Computed values

TiHfSn2O6 (Fm-3m, cubic) by MACE-MPA-0 (machine-learned potential) -> volume 13 Å³ per atom
Fe2TeO6 (P42/mnm) by PBE+U -> largest spin moment on one atom 4.300 μB [observed: ordered moment = 4.2 μB (tetragonal, for Fe, neutron diffraction)]
Mo4SeTe7 (P3m1, trigonal) by DFT-PBE -> hole mass (harmonic mean over directions) 1.468 m_e
Mo2S2SeTe (P3m1, trigonal), (0001) in-plane biaxial strain of -3%, no out-of-plane cell relaxation by rev-vdW-DF2 -> mean distance to the nearest neighbour 2.474 Å, shortest distance from Se to its first shell of neighbours 2.522 Å, longest distance from Se to its first shell of neighbours 2.522 Å
Ni2Co2Ti3Si5 (Pmm2, orthorhombic) by DFT-r2SCAN -> density of states within about 0.4 eV of the Fermi level 0.372 states/eV per atom
ReTiS3Se (P3m1, trigonal), pressurized to 6 GPa by PBE+D3(BJ) -> volume 17 Å³ per atom
MoWS2Te2 (P-6m2, hexagonal), ε_[0001] = +0.5%, uniaxial by DFT (LDA) -> volume 20 Å³ per atom
In2GaBAs4 (Pm) by SevenNet-0 (machine-learned potential) -> formation energy 0.0 eV per atom
ZnCdS2 (P3m1, trigonal), ε_[0001] = +1%, uniaxial by HSE06@PBE -> calculated smallest direct gap 2.375 eV
Ti2SiGe (Pmmm) by DFT-r2SCAN -> density of states within about 0.2 eV of the Fermi level 0.521 states/eV per atom
Pb7S2Se5 (R-3m, rhombohedral) by DFT-PBEsol -> volume 28 Å³ per atom
TaReAs3 (Cm, monoclinic), (100) in-plane biaxial strain of +1% by DFT-PBEsol -> lattice constant a 13.36 Å, lattice constant b 3.311 Å, lattice constant c 9.695 Å, density 11.19 g/cm³, mean distance to the nearest neighbour 2.532 Å, shortest distance from Ta to its first shell of neighbours 2.539 Å
zinc-blende CuCl (F-43m), +2% uniaxial strain along [001] by DFT-HSE06 -> calculated smallest direct gap 2.432 eV [observed: unstrained CuCl (F-43m): band gap = 3.4 eV (direct)]
SnGe (F-43m), at 6 GPa by DFT-PBE (remark: without LO-TO splitting) -> highest zone-center phonon frequency 249 cm⁻¹
LaPd2Si (R-3m) by DFT-PBE -> density of states within about 0.2 eV of the Fermi level 0.518 states/eV per atom, mean Fermi velocity 5.719 10⁵ m/s
YInGa6N8 (C2/m) by PBE0+D3(BJ) -> calculated smallest direct gap 1.885 eV
β-tridymite SiO2 (P6_3/mmc, hexagonal), +1.5% shear, axes [0001] and [1-100] by CHGNet 0.3.0 (machine-learned potential) -> energy relative to the unstrained cell 0.473 meV/atom, shear stress 0.588 GPa
Al2Ga3InN6 (Cm, monoclinic), ε_[010] = -1%, uniaxial by DFT-r2SCAN -> energy relative to the unstrained cell 1.055 meV/atom, uniaxial stress, positive in tension -2.905 GPa
α-Sn (Fd-3m) by DFT-PBEsol -> density 5.625 g/cm³, mean distance to the nearest neighbour 2.834 Å, lattice constant a 6.545 Å, mean distance from the Sn site to its 4 nearest neighbours 2.834 Å [observed: density = 5.75 g/cm³ (grey tin, 293 K), a = 6.489 Å (α, diamond, below 13 C)]
MoHfGaAlO8 (Cm, monoclinic), (010) in-plane biaxial strain of +2.4% by PET-MAD-S 1.6 (machine-learned potential) -> energy relative to the unstrained cell 12.63 meV/atom, mean in-plane stress, positive in tension 6.460 GPa
monoclinic wolframite NbScO4, (001) in-plane biaxial strain of +2%, no out-of-plane cell relaxation by DFT-r2SCAN -> mean distance to the nearest neighbour 1.958 Å, shortest distance from O to its first shell of neighbours 1.894 Å, longest distance from O to its first shell of neighbours 2.254 Å
L10 FeNi (P4/mmm, tetragonal) by CHGNet 0.3.0 (machine-learned potential) -> volume 11 Å³ per atom [observed: volume = 11.49 Å³/atom (diffraction)]
Y2ScInN4 (R3m) by DFT-PBEsol -> hole mass (harmonic mean over directions) 0.422 m_e
TiBi2SrO6 (R32, rhombohedral) by BLYP -> mean electron effective mass 1.02 electron masses
Sr3V2O8 (R-3m) by DFT-PBEsol -> volume 14 Å³ per atom [observed: volume = 14.10 Å³/atom (diffraction)]
HgNa2O2 (I4/mmm, tetragonal), (001) in-plane biaxial strain of +2.4% by GLLB-SC -> mean electron effective mass 0.75 electron masses
full-Heusler NbFe2Al (Fm-3m) by DFT-PBEsol -> volume 12 Å³ per atom
GaTe, two-dimensional crystal by DFT-PBE -> electron affinity 3.9 eV
anatase-type SnO2 by PET-OMAD-S (machine-learned potential) (remark: without LO-TO splitting) -> highest zone-center phonon frequency 719 cm⁻¹ [observed: SnO2 (rutile, P42/mnm): highest zone-centre phonon = 776 cm⁻¹ (B2g Raman)]
LaB2O4Cl (P-1), at 8 GPa by DFT-PBEsol (remark: doubtful) -> mean electron effective mass 2.40 electron masses
Zr2SSeTe2 (P3m1) by PBE+D3(BJ) (remark: doubtful: the result may have an error that comes from the set-up or the analysis) -> mean distance from the Zr site to its first shell of neighbours 2.705 Å
Mg3ZnO4 (Pm-3m) by DFT-PBE -> energy relative to the Pmmm structure -0.39 meV/atom